Computed values

MACE-MPA-0 (machine-learned potential) gives α-nickel monosulfide (space group P6_3/mmc) (P63/mmc before relaxation) an average volume per atom of 13 Å3/atom. Experimentally, it has a volume of 13.60 Å³/atom (diffraction). AM05 gives orthorhombic Cs4Si3Se3 (space group Fmm2) an electronic DOS in a window of about ±0.2 eV centered on the Fermi energy of 0.271 states/eV per atom. PET-MAD-S 1.6 (machine-learned potential) gives tetragonal Zr2LaKO6 (space group I-42m) ((001) biaxial strain, ε∥ = +1.6%, ε⊥ = 0) an E_strained − E_unstrained of 7.432 meV per atom and a mean in-plane stress σ∥ (positive = tensile) of 5.187 GPa. GGA-PBEsol gives tetragonal Ni2MnCo2Al5 (space group P4/mmm) a mass density of 6.033 g/cc, an average nearest-neighbor distance of 2.465 Å, a lattice constant a of 2.818 Å, a lattice constant c of 14.73 Å and an average of the 14 shortest interatomic distances from the Al site of 2.643 Å. GGA-PBEsol gives monoclinic Al4GaInN6 (space group Cm) an average volume per atom of 11 Å3/atom. PET-OMat-S (machine-learned potential) predicts that TaNb3As2Sb2 (space group Cm) has an average volume per atom of 20 Å3/atom. GGA-PBEsol predicts that Fe3Co4PtPd4 (space group Pmm2) has a net spin moment of 1.4 μ_B/atom. GGA-PBEsol gives CO2 (space group P6222) an average volume per atom of 8 Å3/atom. As measured, CO2 (Pa-3) has a volume of 14.82 Å³/atom (150 K, diffraction). r²SCAN predicts that hexagonal VWO4 (space group P-6m2) (remark: doubtful: it includes the strain energy of another functional's geometry) has a ΔHf of -2.2 eV atom⁻¹. SCAN predicts that tetragonal TaRuBa2O6 (space group P4/mmm) (+3% biaxial strain parallel to (001)) has a net spin moment of 0.0 μ_B/atom. LDA predicts that calcite-type GaBO3 (space group R-3c) has a min. optical phonon freq. at Γ (imag. as negative) of 221.7 cm⁻¹. GGA-PBEsol gives θ-CuAl2 (pressure: 3 GPa) an average volume per atom of 14 Å3/atom. Experimentally, CuAl2 (I4/mcm) at ambient pressure has a volume of 14.96 Å³/atom (diffraction). PBE+U gives tetragonal TiZrBa2O6 (space group P4/mmm) (+1% biaxial strain parallel to (100)) an average volume per atom of 14 Å3/atom. GGA-PBEsol predicts that tetragonal AuHf2 (space group I4/mmm) (+1.5% biaxial strain parallel to (001)) has a min. optical phonon freq. at Γ (imag. as negative) of 78.78 cm⁻¹. GGA-PBE gives rhombohedral HgSbSe2 (space group R-3m) an average volume per atom of 27 Å3/atom. PET-OMat-S (machine-learned potential) predicts that rhombohedral Ga2InAlS6 (space group R3) (+1.2% biaxial strain parallel to (0001)) has an E_strained − E_unstrained of 2.868 meV per atom and a mean in-plane stress σ∥ (positive = tensile) of 1.956 GPa.